{"formula": "wurtzite GaP", "sg": "P63mc", "case": "(10-10) face, 13.2 Å thick layer", "xc": "HSE06@PBE", "calculated band gap [eV]": 1.98, "measured": "GaP (P63mc): band gap = 2.19 eV (nanostructure, film, 10 K, photoluminescence excitation)"}
{"formula": "beta-SiC", "case": "(110) face, 7.8 Å layer with hydrogen surface passivation", "xc": "PBEsol", "calculated band gap [eV]": 1.95, "measured": "bulk SiC (3C, F-43m): band gap = 2.2 eV (bulk)"}
{"formula": "In2Al4TeSe3S2", "case": "freestanding sheet", "xc": "LDA", "calculated band gap [eV]": 2.03}
{"formula": "MgSiN2", "sg": "P3m1", "case": "(11-20) face, 7.8 Å thick layer", "xc": "PBE", "calculated band gap [eV]": 1.66, "measured": "bulk MgSiN2 (Pna21): band gap = 5.6 eV (X-ray emission and absorption)"}
{"formula": "Ga2In3As5", "sg": "Cm", "xc": "r²SCAN", "remark": "doubtful: the gap is so narrow that the bands may be crossed or inverted", "calculated band gap [eV]": 0.06}
{"formula": "NiPt2Ti3Ge3", "sg": "I-4m2", "case": "(100) face, 4.1 Å thick layer", "xc": "PBE", "calculated band gap [eV]": 0.00}
{"formula": "AgCuNi", "sg": "Cmcm", "xc": "r2SCAN+rVV10", "calculated band gap [eV]": 0.00}
{"formula": "HInO2", "sg": "Pmn21", "case": "(100) face, 5.0 Å thick layer", "xc": "PBE0@PBE", "calculated band gap [eV]": 3.81, "measured": "HInO2 (Pmn21): optical gap = 3.7 eV (at an unstated temperature, by diffuse reflectance, on a powder)"}
{"formula": "Nb2O5", "sg": "Cmcm", "xc": "RPBE", "calculated band gap [eV]": 2.48, "measured": "Nb2O5 (phase not stated): band gap = 3.4 eV (n-type)"}
{"formula": "Cd4MgSTe4", "sg": "Cm", "case": "(010) face, 6.9 Å thick layer", "xc": "LDA", "calculated band gap [eV]": 1.75}
{"formula": "rhombohedral CrBr3", "case": "freestanding sheet, 2L", "xc": "rev-vdW-DF2", "calculated band gap [eV]": 1.42, "measured": "bulk CrBr3 (R-3): optical gap = 1.68 eV (4.2 K, optical absorption)"}
{"formula": "stishovite (SiO2)", "sg": "P42/mnm", "case": "(001) surface, 4.0 Å film", "xc": "HSE06@PBE", "calculated band gap [eV]": 3.84, "measured": "bulk SiO2 (P42/mnm): optical gap = 8.75 eV (single crystal, 290 K, optical absorption threshold)"}
{"formula": "ZnSiPAs", "case": "(11-20) thin film, film thickness ~8 Å, plane indexed on the ordered lattice, Bi replacing the outermost As atoms", "xc": "HSE06", "calculated band gap [eV]": 0.20}
{"formula": "orthorhombic OsB2", "sg": "Pmmn", "case": "(100) surface, 8.7 Å film", "xc": "PBE", "calculated band gap [eV]": 0.00, "measured": "bulk OsB2 (orthorhombic, Pmmn): band gap = 0 eV (metallic, no gap)"}
{"formula": "Pd2CaGe2", "sg": "I4/mmm", "case": "(100) face, 8.7 Å thick layer", "xc": "r²SCAN", "calculated band gap [eV]": 0.00, "measured": "bulk Pd2CaGe2 (I4/mmm): band gap = 0 eV (a metal, no gap)"}
{"formula": "Sn2CoFe", "sg": "P6/mmm", "xc": "LDA", "calculated band gap [eV]": 0.00}